Simulation summary

crystal  space group  case  experiment  method  remark  highest zone-center phonon [cm⁻¹]
tetragonal LaVO4  I41/a, No. 88  -  LaVO4 (P21/c): highest zone-centre phonon 882 cm⁻¹ (single crystal, polarized Raman)  HSE06  without LO-TO splitting  879
Cs4Cd2SnSi  Amm2  on the lattice of Cs4Zn2SnSi  -  LC-ωPBE+SOC  without LO-TO splitting  336